{"formula": "Y2ScInN4", "sg": "#123", "case": "+3% biaxial strain in the (001) plane", "xc": "vdW-DF3-opt1", "calculated band gap [eV]": 0.00}
{"formula": "FeAsSe", "sg": "P21/c", "measured": "band gap = 0.6 eV (Arrhenius slope of resistivity)", "xc": "HSE06", "calculated band gap [eV]": 1.28}
{"formula": "Sc3PtGa5", "sg": "#189", "xc": "MS-B86bl", "formation energy [eV per atom]": -0.85}
{"formula": "SrC2", "sg": "#12", "case": "on the lattice of CaC2", "xc": "GW (G0W0@r2SCAN)", "calculated smallest direct gap [eV]": 3.993}
{"formula": "NaSmO2", "sg": "#141", "xc": "LDA+U", "largest spin moment on one atom [μB]": 4.861}
{"formula": "Bi2Te2O7", "sg": "#12", "case": "-2% uniaxial strain along [100]", "xc": "r²SCAN", "remark": "without LO-TO splitting", "highest zone-center phonon [cm⁻¹]": 719}
{"formula": "ZrTa3Si4Te4", "sg": "#107", "xc": "HSE06+D3(BJ)", "remark": "without LO-TO splitting", "highest zone-center phonon [cm⁻¹]": 464}
{"formula": "ScMnAsO", "sg": "P4/nmm", "case": "+0.5% biaxial strain in the (001) plane", "xc": "r²SCAN", "remark": "without LO-TO splitting", "highest zone-center phonon [cm⁻¹]": 506}